First-principles data

Formula & Symmetry & experiment & Functional & Result \\
\hline
intermetallic BaIr$_{2}$In$_{9}$ & P6/mmm & - & PBEsol + SOC & ħω_p 2.5 eV; rms Fermi velocity √⟨v_F²⟩ 0.61 ×10⁶ m/s; logarithmic moment ω$_{ln}$ of the Eliashberg function 7.4 meV; root-mean-square phonon energy ħω_2 weighted by electron–phonon coupling 10 meV; λ⟨(ħω)²⟩ 22 meV²; λ-weighted median phonon energy 7.8 meV \\
SrRuB & P4/nmm & - & r2SCAN meta-GGA & ħω_p 3.5 eV; rms Fermi velocity √⟨v_F²⟩ 0.45 ×10⁶ m/s; logarithmic moment ω$_{ln}$ of the Eliashberg function 18 meV; root-mean-square phonon energy ħω_2 weighted by electron–phonon coupling 29 meV; λ⟨(ħω)²⟩ 290 meV²; λ-weighted median phonon energy 15 meV \\
intermetallic BaPt & P6$_{3}$/mmc & - & r2SCAN meta-GGA & ħω_p 2.3 eV; rms Fermi velocity √⟨v_F²⟩ 0.53 ×10⁶ m/s; logarithmic moment ω$_{ln}$ of the Eliashberg function 7.4 meV; root-mean-square phonon energy ħω_2 weighted by electron–phonon coupling 8.5 meV; λ⟨(ħω)²⟩ 9.1 meV²; λ-weighted median phonon energy 7.4 meV \\
intermetallic Y$_{2}$MgCu$_{2}$ & P4/mbm & - & r2SCAN meta-GGA & ħω_p 4.1 eV; rms Fermi velocity √⟨v_F²⟩ 0.35 ×10⁶ m/s; DOS at E$_{F}$ summed over both spin channels 1.12 per eV per atom; electron-phonon interaction constant λ$_{el}$-ph 0.72; electron-phonon coupling parameter for transport 0.67; phonon energy at 50% of the integrated transport EPC strength λ$_{tr}$ 12 meV \\
intermetallic Sr$_{3}$Mg$_{6}$In$_{5}$ & Immm & - & r2SCAN meta-GGA & ħω_p 3.4 eV; rms Fermi velocity √⟨v_F²⟩ 0.47 ×10⁶ m/s; DOS at E$_{F}$ summed over both spin channels 0.55 per eV per atom; electron-phonon interaction constant λ$_{el}$-ph 0.57; electron-phonon coupling parameter for transport 0.56; phonon energy at 50% of the integrated transport EPC strength λ$_{tr}$ 9.6 meV \\
Y5Ge4 & Cmce & - & r2SCAN meta-GGA & ħω_p 2.2 eV; rms Fermi velocity √⟨v_F²⟩ 0.34 ×10⁶ m/s; DOS at E$_{F}$ summed over both spin channels 0.40 per eV per atom; electron-phonon interaction constant λ$_{el}$-ph 0.52; electron-phonon coupling parameter for transport 0.50; phonon energy at 50% of the integrated transport EPC strength λ$_{tr}$ 14 meV \\
intermetallic LaPtSn & P-62m & - & PBEsol + SOC & a-axis plasma energy 1.6 eV; plasma frequency ω$_{p}$ along c 2.8 eV \\
B1 TaC & - & plasma energy 7.9 eV (fit to optical phase data), electron–phonon coupling constant 0.62 & r2SCAN meta-GGA & ħω_p 8.4 eV; rms Fermi velocity √⟨v_F²⟩ 1.01 ×10⁶ m/s; DOS at E$_{F}$ summed over both spin channels 0.30 per eV per atom; electron-phonon interaction constant λ$_{el}$-ph 0.96; electron-phonon coupling parameter for transport 1.31; phonon energy at 50% of the integrated transport EPC strength λ$_{tr}$ 14 meV \\
BaIr2GaAs & I4mm & - & r2SCAN meta-GGA & ħω_p 3.0 eV; rms Fermi velocity √⟨v_F²⟩ 0.60 ×10⁶ m/s; DOS at E$_{F}$ summed over both spin channels 0.20 per eV per atom; electron-phonon interaction constant λ$_{el}$-ph 0.18; electron-phonon coupling parameter for transport 0.20; phonon energy at 50% of the integrated transport EPC strength λ$_{tr}$ 11 meV \\
ThCr2Si2-type Co$_{2}$SrSi$_{2}$ & - & - & r2SCAN meta-GGA & a-axis plasma energy 3.4 eV; plasma frequency ω$_{p}$ along c 4.3 eV \\
intermetallic TiPt$_{5}$Ga & P4/mmm & - & PBEsol + SOC & a-axis plasma energy 4.1 eV; plasma frequency ω$_{p}$ along c 2.4 eV \\
moncheite (PtTe$_{2}$) & - & plasma energy 3.43 eV (in the basal plane, at 10 K, from infrared reflectivity, on a single crystal) & r2SCAN meta-GGA & ħω_p 3.5 eV; rms Fermi velocity √⟨v_F²⟩ 0.58 ×10⁶ m/s; logarithmic moment ω$_{ln}$ of the Eliashberg function 11 meV; root-mean-square phonon energy ħω_2 weighted by electron–phonon coupling 14 meV; λ⟨(ħω)²⟩ 64 meV²; λ-weighted median phonon energy 14 meV \\
strontium platinum antimonide (SrPtSb) & P-6m2 & - & r2SCAN meta-GGA & ħω_p 4.8 eV; rms Fermi velocity √⟨v_F²⟩ 0.72 ×10⁶ m/s; DOS at E$_{F}$ summed over both spin channels 0.46 per eV per atom; electron-phonon interaction constant λ$_{el}$-ph 0.52; electron-phonon coupling parameter for transport 0.50; phonon energy at 50% of the integrated transport EPC strength λ$_{tr}$ 7.3 meV \\
strontium rhodium arsenide (SrRh$_{6}$As$_{4}$) & P-6m2 & - & r2SCAN meta-GGA & a-axis plasma energy 3.1 eV; plasma frequency ω$_{p}$ along c 3.1 eV \\
Zr$_{2}$CN & R-3m & - & r2SCAN meta-GGA & a-axis plasma energy 6.6 eV; plasma frequency ω$_{p}$ along c 6.4 eV \\
ZrNb2C2 & Immm & - & r2SCAN meta-GGA & ħω_p 4.1 eV; rms Fermi velocity √⟨v_F²⟩ 0.56 ×10⁶ m/s; DOS at E$_{F}$ summed over both spin channels 0.29 per eV per atom; electron-phonon interaction constant λ$_{el}$-ph 0.29; electron-phonon coupling parameter for transport 0.31; phonon energy at 50% of the integrated transport EPC strength λ$_{tr}$ 27 meV \\
SrPd2In5 & Immm & - & r2SCAN meta-GGA & a-axis plasma energy 5.3 eV; ω$_{p}$ (E ∥ b) 4.2 eV; plasma frequency ω$_{p}$ along c 4.8 eV \\
barium ruthenium phosphide (BaRuP) & P4/nmm & - & r2SCAN meta-GGA & a-axis plasma energy 2.7 eV; plasma frequency ω$_{p}$ along c 1.7 eV \\
intermetallic Rh$_{2}$CrSn & I4/mmm & - & GGA-PBEsol & plasma energy of the carriers of each spin 1.6 eV; density of states at the Fermi level per spin 0.26 per eV per atom; electron-phonon coupling strength for carriers of either spin 0.25; transport electron-phonon coupling constant for each spin channel 0.28 \\
B2 YbZn & Pm-3m & - & r2SCAN meta-GGA & ħω_p 4.4 eV; rms Fermi velocity √⟨v_F²⟩ 0.44 ×10⁶ m/s; logarithmic moment ω$_{ln}$ of the Eliashberg function 10 meV; root-mean-square phonon energy ħω_2 weighted by electron–phonon coupling 12 meV; λ⟨(ħω)²⟩ 22 meV²; λ-weighted median phonon energy 12 meV \\
intermetallic DyCd$_{2}$ & P6/mmm & - & r2SCAN meta-GGA & a-axis plasma energy 4.7 eV; plasma frequency ω$_{p}$ along c 6.6 eV \\
intermetallic Ag$_{3}$Sn & Imm2 & - & PBEsol + SOC & ħω_p 7.2 eV; rms Fermi velocity √⟨v_F²⟩ 1.15 ×10⁶ m/s; DOS at E$_{F}$ summed over both spin channels 0.27 per eV per atom; electron-phonon interaction constant λ$_{el}$-ph 0.33; electron-phonon coupling parameter for transport 0.34; phonon energy at 50% of the integrated transport EPC strength λ$_{tr}$ 8.9 meV \\
L12 Rh$_{3}$Ta & - & - & PBEsol + SOC & ħω_p 5.5 eV; rms Fermi velocity √⟨v_F²⟩ 0.58 ×10⁶ m/s; DOS at E$_{F}$ summed over both spin channels 0.49 per eV per atom; electron-phonon interaction constant λ$_{el}$-ph 0.23; electron-phonon coupling parameter for transport 0.23; phonon energy at 50% of the integrated transport EPC strength λ$_{tr}$ 22 meV \\
φ-In$_{2}$Ag & - & - & r2SCAN meta-GGA & ħω_p 8.2 eV; rms Fermi velocity √⟨v_F²⟩ 1.25 ×10⁶ m/s; logarithmic moment ω$_{ln}$ of the Eliashberg function 6.9 meV; root-mean-square phonon energy ħω_2 weighted by electron–phonon coupling 8.6 meV; λ⟨(ħω)²⟩ 59 meV²; λ-weighted median phonon energy 6.4 meV \\
intermetallic WRu$_{7}$ & P-6m2 & - & r2SCAN meta-GGA & a-axis plasma energy 5.7 eV; plasma frequency ω$_{p}$ along c 6.5 eV \\
LaZnGa6 & P4/mmm & - & r2SCAN meta-GGA & ħω_p 6.1 eV; rms Fermi velocity √⟨v_F²⟩ 1.01 ×10⁶ m/s; DOS at E$_{F}$ summed over both spin channels 0.27 per eV per atom; electron-phonon interaction constant λ$_{el}$-ph 0.50; electron-phonon coupling parameter for transport 0.52; phonon energy at 50% of the integrated transport EPC strength λ$_{tr}$ 8.9 meV \\
intermetallic SrPdZn & Pnma & - & r2SCAN meta-GGA & a-axis plasma energy 3.9 eV; ω$_{p}$ (E ∥ b) 4.8 eV; plasma frequency ω$_{p}$ along c 4.2 eV \\
ThPt & Cmcm & - & r2SCAN meta-GGA & a-axis plasma energy 5.3 eV; ω$_{p}$ (E ∥ b) 4.8 eV; plasma frequency ω$_{p}$ along c 5.3 eV \\
intermetallic Ta$_{2}$Co & I4/mcm & - & PBEsol + SOC & ħω_p 3.3 eV; rms Fermi velocity √⟨v_F²⟩ 0.29 ×10⁶ m/s; DOS at E$_{F}$ summed over both spin channels 0.78 per eV per atom; electron-phonon interaction constant λ$_{el}$-ph 0.48; electron-phonon coupling parameter for transport 0.49; phonon energy at 50% of the integrated transport EPC strength λ$_{tr}$ 14 meV \\
intermetallic Lu$_{4}$PdGa$_{12}$ & Im-3m & - & r2SCAN meta-GGA & ħω_p 3.5 eV; rms Fermi velocity √⟨v_F²⟩ 0.68 ×10⁶ m/s; logarithmic moment ω$_{ln}$ of the Eliashberg function 13 meV; root-mean-square phonon energy ħω_2 weighted by electron–phonon coupling 16 meV; λ⟨(ħω)²⟩ 68 meV²; λ-weighted median phonon energy 14 meV \\
Ti$_{5}$Ge$_{3}$N & P6$_{3}$/mcm & - & r2SCAN meta-GGA & a-axis plasma energy 2.2 eV; plasma frequency ω$_{p}$ along c 3.1 eV \\
L21 AlCu$_{2}$Sc & - & - & r2SCAN meta-GGA & ħω_p 5.2 eV; rms Fermi velocity √⟨v_F²⟩ 0.64 ×10⁶ m/s; logarithmic moment ω$_{ln}$ of the Eliashberg function 15 meV; root-mean-square phonon energy ħω_2 weighted by electron–phonon coupling 21 meV; λ⟨(ħω)²⟩ 130 meV²; λ-weighted median phonon energy 13 meV \\